* MgMoF6 [C2/m, No. 12]: HLE16 maximum local spin moment 1.972 μB
* HfTaSe3Te [P3m1]: DFT-LDA near-Fermi-level density of states (DOS, window half-width ≈ 0.4 eV) 0.373 states/eV per atom
* clinoenstatite-type MgGeO3, substitutional Pb impurity at the Mg site (site 1 of 2), 12.5% Pb doping: DSH calculated widest gap in the density of states around EF 4.646 eV, calculated ε(lowest unoccupied) − ε(highest occupied) 4.646 eV; vs measured: undoped MgGeO3 (Pbca): optical gap = 5.68 eV (polycrystal, 295 K, diffuse reflectance)
* MgZnSnO4 [Cm], neutral Sn vacancy (6-fold site), 28-atom cell: r²SCAN50 (remark: doubtful) calculated widest gap in the density of states around EF 3.311 eV